PET-MAD-S 1.6 (machine-learned potential) predicts that CsSnClI2 (space group Pmmm) (-0.5% uniaxial strain along [010]) has a volume of 42.2 Å³/atom.

GGA-PBEsol predicts that Ge₅SiC₂ (space group R3m) (under biaxial strain of -1% in the (0001) plane) has a volume of 16.4 Å³/atom.

GGA-PBE predicts that WMoAl₁₀ (space group P312) has a volume of 15.5 Å³/atom.

r2SCAN meta-GGA gives TaTe₄ (space group P4/mcc) a volume of 30.2 Å³/atom. Measurements on TaTe4 (P4cc) find a volume of 28.89 Å³/atom (diffraction).

GFN1-xTB (tight binding) predicts that beta-Si3N4 (space group P63/m) (started as P63/m) has a volume of 11.3 Å³/atom. As measured, Si3N4 (P63/m) has a volume of 10.40 Å³/atom (295 K, diffraction).

GGA-PBE predicts that In2O (space group Pn-3m) has a volume of 22.4 Å³/atom.

r2SCAN meta-GGA gives RuNi (space group P4/mmm) (-1.5% uniaxial strain parallel to [100]) a volume of 12.0 Å³/atom.

GGA-PBE predicts that TaP (space group P6₃/mmc) has a volume of 15.8 Å³/atom.